Sn2Zn2Ba [I4/mmm, No. 139] by DFT (r2SCAN) → volume 26.0 Å³/atom; vs experimental value: Sn2Zn2Ba (P4/nmm): volume 24.92 Å³/atom (diffraction)
AlPt3U2(20-1) slab [C2/m, No. 12] by DFT (r2SCAN) → WF 3.00 eV
Ni3Zr2Si [P63/mmc, No. 194] by DFT-PBEsol → E_form -0.69 eV per atom
CaGeO3 perovskite [Pnma, No. 62] by r2SCAN+U → E_form -2.56 eV per atom; vs experimental value: CaGeO3 (P-1): formation enthalpy -1280 kJ/mol, or -2.66 eV/atom (298 K, thermochemical tables)
Ta3FeS6 [P6322, No. 182] by DFT (r2SCAN) → ρ_calc 7.40 g/cm3, energy above the convex hull of competing phases -11 meV per atom, cohesive energy of the solid 5.79 eV per atom, Fermi-level density of states 0.34 per eV per atom
ilmenite-type ZnGeO3(0001) slab by DFT (r2SCAN) → E_surf 0.62 J/m2
NdNi2Sn2 [P4/nmm] by RPBE (remark: −1.66 eV and −1.52 eV on other faces) → RPBE Ead(CO) -1.85 eV
Zn15CrGe16P32 [I-4, No. 82] by hybrid DFT (HSE06) → E_form -0.27 eV per atom
GaS2 [P-1, No. 2] by r2SCAN+rVV10 → volume 22.2 Å³/atom
Pd5Au7 [C2/m] by r2SCAN+rVV10 → B0 179 GPa
Rh5Ti3 [Pbam, No. 55] by DFT (r2SCAN) → B0 225 GPa
TiMgN2 [R-3m, No. 166] by the study of doping limits (r2SCAN, against HSE06's band edges) → n-type doping limit (E_CBM − EF) -0.28 eV, p-type doping limit relative to the valence band maximum 0.81 eV, minimum of the electron and hole doping limits -0.28 eV
ZrAg2Cs2Te4 [C222, No. 21] by hybrid DFT (HSE06) → calculated lowest direct bandgap 2.41 eV, ρ_calc 5.25 g/cm3, energy above the convex hull of competing phases -53 meV per atom
Sc3SbTe2 [Immm, No. 71], Se interstitial (Se_i) by r2SCAN+rVV10 → binding energy of an extra selenium atom to the host lattice -0.98 eV, ΔV_rel(Se_i) 43.4 Å³, change in total magnetization of the cell upon insertion of one Se atom 0.00 μ_B
CuIn [Pnma], (211) surface by RPBE → E_surf 0.48 J/m2
LiIn(CO3)2 [R-3] by DFT (r2SCAN) → ρ_calc 4.05 g/cm3, energy above the convex hull of competing phases -70 meV per atom, cohesive energy of the solid 5.38 eV per atom